Simulation summary

At the r²SCAN level, Cu₂In₃ [P3̄m1] shows a D_calc of 8.13 g cm⁻³, a decomposition energy ΔEd (compound minus competing phases) of 85 meV/atom, a cohesive energy (E_coh) of 2.98 eV per atom and a D(EF) of 0.35 per eV per atom.
According to r²SCAN+rVV10, ZrTa₂S₇ [P2₁/m] has an elastic shear modulus of 25 GPa and a tensile modulus of 63 GPa.
According to r²SCAN, the (101) surface of Ag2ZnTiS4 [I-4] (remark: may be polar) has a surface energy per unit area of 0.4 J/m^2.
At the r²SCAN level, Mg₂FeTi₃N₆ [C2/m] shows a D_calc of 4.76 g cm⁻³, a decomposition energy ΔEd (compound minus competing phases) of 21 meV/atom, a cohesive energy (E_coh) of 5.62 eV per atom and a D(EF) of 0.13 per eV per atom.
At the r²SCAN level, a (101) slab of YCoAl [Imma] shows a work function φ of 2.9 eV.
At the HSE06 level, NbO₂F [P3₁21] shows a calculated smallest direct gap of 4.18 eV and a calculated Eg^SOC of 3.99 eV. As measured, NbO2F (ReO3 type, Pm-3m) has an optical gap of 3.1 eV (diffuse reflectance). As measured, NbO2F (alloy, Pm-3m) has a band gap of 3.2 eV.
According to r²SCAN, GaSi₂₃ [Pm3̄n] has a magnetization M of 0.0 Bohr magnetons per atom.
According to LDA, a (210) slab of ScTiPd₂Sn₂ [P4̄m2] has a work function φ of 4.4 eV.